DFT results

Measurements on KBSi2O6 (P212121) at ambient pressure find a volume of 12.23 Å³/atom (diffraction). Calculations on lisitsynite (KBSi2O6) (at 1.5 GPa) with DFT (PBEsol) yield a volume of 12.0 Å³ per atom.